Computed values

## Na2GeHfSe4 (P2/m), neutral Ge-on-Hf antisite, 32-atom cell
r2SCAN meta-GGA results
avg. 1NN radial relaxation around the defect (+ outward, − inward): 0.113 Å
maximum host-atom displacement: 0.151 Å

## TiMoMn4 (F-43m), neutral titanium antisite on the molybdenum site, 24-atom host supercell
AM05 results
N(E) within ~0.4 eV of E_F: 1.448 states/eV per atom

## Ni2In3 (P-3m1), calcium at the indium position (6-fold site), 1-in-18 replacement
HSE06 hybrid DFT results
N(E) within ~0.4 eV of E_F: 0.265 states/eV per atom

## Fe7Ni3, (100) surface slab, t_film ≈ 13 Å, surface ∥ parent {110}_cubic, outermost Fe → Ru
r2SCAN meta-GGA results
remark: doubtful
work function: 4.35 eV

## TiCo2Si, (110) film, about 8 Å thick, with Ni for the outermost Co
SOGGA results
work function: 4.30 eV

## CaF2-type platinum dialuminide
BEEF-vdW results
remark: doubtful: it includes the strain energy of another functional's geometry
formation enthalpy: -0.82 eV/atom
experiment: formation enthalpy -252 kJ/mol (quoted from the de Boer and Pretorius compilations)

## SrCu2O3 (Cmmm), Br substituting for O (6-fold site), 1 in 18
MACE-MPA-0 (machine-learned potential) results
energy of substitution: 2.74 eV

## Zn6S3Se2Te (P3m1), neutral vacancy on the selenium sublattice (site 2 of 2), 36-atom supercell, referenced to the pure elements
HSE06 hybrid DFT results
formation energy E_f: 3.92 eV

## Ca4Ir (Pm-3m), neutral vacancy on the calcium sublattice (12-fold site), 40-atom host supercell
HSE06 hybrid DFT results
N(E) within ~0.4 eV of E_F: 0.496 states/eV per atom

## MgCu2In (Fm-3m), (110) surface, 4.4 Å film
HSE06 hybrid DFT results
remark: doubtful
N(E) within ~0.2 eV of E_F: 0.237 states/eV per atom

## TiAgCuAl9 (P4mm), neutral vacancy on the aluminum sublattice (next to 2 Ag, 8 Al and 2 Cu), 24-atom supercell, referenced to the pure elements
DFT-LDA results
remark: doubtful: it includes the strain energy of another functional's geometry
formation energy E_f: 0.63 eV

## Cs2IrCl4Br2 (I4/mmm), (1 0 0) facet, 11.1 Å slab
DFT (PBEsol) results
γ_surf: 0.12 J m⁻²

## TlHgInCl6 (P312), neutral native indium interstitial, 27-atom supercell, referenced to the pure elements
AM05 results
remark: doubtful: it includes the strain energy of another functional's geometry
formation energy E_f: 0.78 eV

## CoNi2Ga6 (P-3m1), gold at the nickel position, 1-in-8 replacement
r2SCAN meta-GGA results
N(E) within ~0.4 eV of E_F: 0.496 states/eV per atom

## HBiSe2O6 (Cmc21), neutral bismuth antisite on the selenium site (site 2 of 2), 60-atom supercell, referenced to the pure elements
MACE-MPA-0 (machine-learned potential) results
remark: doubtful: it includes the strain energy of another functional's geometry
formation energy E_f: 0.32 eV

## Sc5Au4In (P4/mmm)
DFT (PBEsol) results
formation enthalpy: -0.76 eV/atom

## Mn3Sb2 (R-3m)
r2SCAN meta-GGA results
remark: doubtful
C44: 40.67 GPa
Voigt-Reuss-Hill Poisson ratio ν_VRH: 0.244
polycrystalline P-wave velocity: 3.523 km s⁻¹
polycrystalline transverse sound velocity: 2.049 km s⁻¹
Debye characteristic temperature from elastic data: 250.7 K

## Cd3Hg2S2Te3 (Cm), (0 1 0) facet, 4.4 Å slab
HSE06 hybrid DFT results
E_vac − E_VBM: 5.98 eV

## L12 Pt3In, niobium at the indium position, 1-in-8 replacement
rMS-RPBEl results
N(E) within ~0.4 eV of E_F: 0.580 states/eV per atom

## Cs4HClBr2 (P2/m), tellurium at the bromine position (site 2 of 2), 1-in-8 replacement
PET-OMat-S+D3(BJ) (machine-learned potential) results
energy of substitution: 2.92 eV

## Ti2Al (I4/mmm), neutral H interstitial, 27-atom cell, Ti-rich
PET-OMat-S (machine-learned potential) results
formation energy E_f: -0.59 eV

## ZnSeF (C2), (1 0 0) facet, 17.0 Å slab
r2SCAN meta-GGA results
γ_surf: 0.38 J m⁻²

## GdPtP, (11-20) surface slab, t ≈ 10 Å, outermost Gd atoms replaced with La
DFT (PBEsol) results
average nearest-neighbor distance ⟨d_NN⟩: 2.556 Å
thickness between the outermost atoms: 8.498 Å
distance from a substituent to the closest unsubstituted atom of the slab: 2.998 Å

## Mg2Cd3Te5 (Imm2), (1 0 0) facet, 4.6 Å slab
WC results
remark: doubtful: it includes the strain energy of another functional's geometry
γ_surf: 0.31 J m⁻²

## NaYTl2Cl6 (R-3)
PET-OMat-S (machine-learned potential) results
formation enthalpy: -1.89 eV/atom

## RhPd8 (I4/mmm), neutral hydrogen interstitial, 27-atom host supercell
HSE06 hybrid DFT results
N(E) within ~0.4 eV of E_F: 1.206 states/eV per atom

## Au3Al2 (Pnma)
DFT-LDA results
remark: doubtful
N(E) within ~0.4 eV of E_F: 0.230 states/eV per atom

## Cu2ZnAlSe4 (I-42m)
r2SCAN+SOC results
N(E) within ~0.4 eV of E_F: 0.501 states/eV per atom

## PtTe5, (100) surface slab, t ≈ 10 Å, outermost Te atoms replaced with Se
HSE12s+SOC results
work function: 5.58 eV

## alpha-silicon nitride (P31c), niobium at the silicon position (site 2 of 2), 1-in-24 replacement
r2SCAN meta-GGA results
remark: doubtful: two programs disagree under PBEsol
max. atomic spin moment m_s: 0.472 μB

## ZrSeTe, sheet
HSE12s results
E_vac − E_VBM: 5.39 eV

## ScZrN2 (R-3m), (11-20) surface, 4.8 Å film
WC results
remark: doubtful: it includes the strain energy of another functional's geometry
γ_surf: 3.25 J m⁻²